Computed values

formula	symmetry	functional	volume [Å^3/atom]	experimental value
As2Au	C2/c, No. 15	DFT-r2SCAN	22	-
Ni3Y	R-3m, No. 166	DFT-r2SCAN	14	volume = 14.57 Å³/atom (diffraction)
ErLiS2	R-3m, No. 166	DFT-r2SCAN	20	-
Ag2NiO2	C2/m, No. 12	DFT-r2SCAN	12	volume = 11.82 Å³/atom (diffraction)
Bi3HfZr2	Cmcm, No. 63	DFT-r2SCAN	25	-
Au3P2Rb3	R-3m, No. 166	r2SCAN+rVV10	28	-
TiMnZnGa	Pmmm	DFT-r2SCAN	15	-
BiGeLa	Cmcm, No. 63	DFT (LDA)	27	-
Sr3Ta2O8	R-3m	DFT-r2SCAN	16	-
molybdenum digermanide	Pnma, No. 62	r2SCAN+rVV10	16	volume = 15.65 Å³/atom (diffraction)
thallic arsenate	I41/a, No. 88	r2SCAN+rVV10	12	-
B3Ge2Ni8	Pmmn, No. 59	r2SCAN+rVV10	10	volume = 10.26 Å³/atom (diffraction)